Simulation summary

Compound, Space group, Case, lab value, Method, Remark, Result
stannite-type CdCu₂SnTe₄, -, -, "highest zone-centre phonon 196 cm⁻¹ (powder, Raman)", r²SCAN+rVV10, without LO-TO splitting, ω_max(Γ) 191 cm-1
Hf₇O₁₆Zr, "I4̄m2, tetragonal", -, -, DFT (r2SCAN), -, powder SHG coefficient 0.20 pm/V; largest nonlinear optical coefficient d with fundamental and second harmonic polarised in the same direction 0.28 pm/V; Miller's rule coefficient Δ 0.004 pm/V
Sr2CoSi2O7, P-421m, -, -, r²SCAN+U and HSE06, signs depend on the cell's orientation, piezo constant e14 0.04 C/m2; piezo constant e36 -0.10 C/m2
Ca3PCl3, Pm-3m, at 300 K, -, r²SCAN+rVV10, -, frequency at which the normalised accumulated lattice thermal conductivity for 100 nm crystallites reaches 50% 119 cm-1; frequency at which the normalised accumulated lattice thermal conductivity for 100 nm crystallites reaches 90% 230 cm-1
FeTaTe₃, "P2₁/m, monoclinic", for T = 300 K, -, r²SCAN+rVV10, -, frequency at which the normalised accumulated lattice thermal conductivity for 100 nm crystallites reaches 50% 45 cm-1; frequency at which the normalised accumulated lattice thermal conductivity for 100 nm crystallites reaches 90% 84 cm-1
Mg₂P₃Sr₂, "C2/m, monoclinic", holes, -, r²SCAN with spin–orbit coupling, "The undoped crystal's own electrons and holes change the coefficient by 10 μV/K or more up to 10¹⁹ per cm³ at 900 K, and the second set's often at heavier doping and lower temperature too. Those values hang on the gap, and on giving electrons and holes the same relaxation time. r2SCAN usually makes a gap too narrow. HSE06 gives these bands a gap of 1.10 eV", peak relaxation-time-normalized power factor at 300 K 7.2 ×10¹⁰ W/(m K² s); peak relaxation-time-normalized power factor at 600 K 14 ×10¹⁰ W/(m K² s); peak relaxation-time-normalized power factor at 900 K 18 ×10¹⁰ W/(m K² s)
Ag₃SbTe₃, "R3̄, rhombohedral", -, -, r²SCAN+rVV10, -, mean on-site interatomic force constant (IFC) for Ag 46 N/m; mean on-site interatomic force constant (IFC) for Sb 59 N/m; mean on-site interatomic force constant (IFC) for Te 76 N/m
BiRuS, "P2₁/c, monoclinic", -, -, DFT (r2SCAN), -, average volume per atom 19.7 Å3/atom